Calculated properties

## KNa₅Te₂F₂ in P4/mmm, tetragonal
r²SCAN results
volume per atom: 22.0 Å³/atom

## GaO(OH) in R3m, rhombohedral
r²SCAN results
formation enthalpy: -1.70 eV atom⁻¹
experimental value: GaO(OH) (Pnma): formation enthalpy -705.1 kJ/mol (powder, from solubility measurements and heat-capacity entropy)